First-principles data

crystal & space group & system & method & remark & result & experiment \\
\hline
Hf3B2 & P4/mbm & - & AM05 & - & DOS near E_F (about ±0.2 eV) 0.949 states/eV per atom & - \\
Rb2SnSe2O8 & R-3m & - & GW (G₀W₀@HSE06) & - & calculated minimum vertical band gap 6.175 eV & - \\
BaSrGa4 & P2/m & - & GGA-PBEsol & doubtful: it relaxed to a cell whose proportions differ from the given one's by over 8% & DOS near E_F (about ±0.2 eV) 0.500 states/eV per atom & - \\
AuCuZn4 & C2/m & - & PET-OMAD-S (machine-learned potential) & without LO-TO splitting & maximum zone-center phonon frequency (no LO-TO splitting) 200 1/cm & - \\
YPdGeSi & Cmcm & - & PET-OMat-S (machine-learned potential) & without LO-TO splitting & maximum zone-center phonon frequency (no LO-TO splitting) 318 1/cm & - \\
CoRu2Sb & Fm-3m & +1% biaxial strain in the (111) plane & GGA-PBEsol & - & M_orb for the most magnetic atomic species 0.146 Bohr magnetons; strain energy E_s 3.336 meV/atom; mean in-plane normal stress in the tension-positive convention 3.920 GPa & - \\
Sr2N & R-3m & on the lattice of Ca2N & optB88-vdW & - & DOS near E_F (about ±0.2 eV) 0.365 states/eV per atom; mean carrier speed at the Fermi energy 4.093 10⁵ m/s & - \\
Mo4Ru3Ni3 & P3m1 & - & MACE-MPA-0 (machine-learned potential) & without LO-TO splitting & maximum zone-center phonon frequency (no LO-TO splitting) 216 1/cm & - \\
LiCa2AgCl6 & R3 & - & HSE & - & average electron effective mass 0.48 m0 & - \\
NbVN2 & Imm2 & - & GGA-PBEsol & - & DOS near E_F (about ±0.4 eV) 0.217 states/eV per atom & - \\
Ca6SiGe5 & C2 & - & SevenNet-l3i5 (machine-learned potential) & - & enthalpy of formation -0.64 eV per atom & - \\
Cd7ZnSeTe7 & R3m & - & HSE & - & calculated minimum vertical band gap 1.252 eV & - \\
Cs2TeAt6 & I4/m & on the lattice of Rb2TeAt6 & OFR2 & - & average electron effective mass 0.26 m0 & - \\
K2SrPbGe2O7 & P3 & - & MN12-SX & - & onset of the high-absorption region (α ≥ 10/μm) 4.784 eV; R at 589 nm 8.129 %; RI at 589 nm 1.798; k (589 nm) 0.000; RI at 193 nm 1.894; k (193 nm) 0.622 & - \\
C4MnNS5 & C2/c & at 2 GPa & LDA & - & harmonic mean of the directional hole effective masses 1.185 m0 & - \\
Hf4MoN3 & P63/mmc & - & LAK & doubtful: it includes the strain energy of another functional's geometry & enthalpy of formation -1.30 eV per atom & - \\
Al2Ga2STe5 & Cm & - & SG4 & doubtful: it includes the strain energy of another functional's geometry & enthalpy of formation -0.33 eV per atom & - \\
cubic CdTe & - & - & LDA & - & volume per atom 32.6 Å3/atom & volume = 34.01 Å³/atom (diffraction) \\
BePb3Te3S & R3m & - & LDA & doubtful: it includes the strain energy of another functional's geometry & enthalpy of formation -0.23 eV per atom & - \\
SiCl3 & R-3 & -2.4% biaxial strain in the (0001) plane & HSE06+D3 & - & a 6.260 Å; c-axis lattice parameter 21.36 Å; crystallographic density D_x 1.848 g cm⁻³; average nearest-neighbor distance 2.026 Å; minimum first-shell distance around Cl 2.026 Å; maximum first-shell bond length around chlorine 2.026 Å & - \\
Cs2CaMn2Te4 & C2/m & +1.6% biaxial strain in the (010) plane & GGA-PBEsol & doubtful & average electron effective mass 3.62 m0 & - \\
Mg4S2SeTe & P-4m2 & - & r²SCAN & - & harmonic mean of the directional hole effective masses 0.690 m0; shear modulus (VRH average) 17.97 GPa; aggregate Young's modulus Y (VRH) 48.26 GPa; c11 82.99 GPa; c12 28.72 GPa & - \\
Nb4W5Mo & P4/mmm & -2.4% uniaxial strain along [100] & PET-OMat-S (machine-learned potential) & - & volume per atom 16.7 Å3/atom & - \\
TlMnBr3 & Pm-3m & - & EV93 & - & average electron effective mass 0.84 m0 & - \\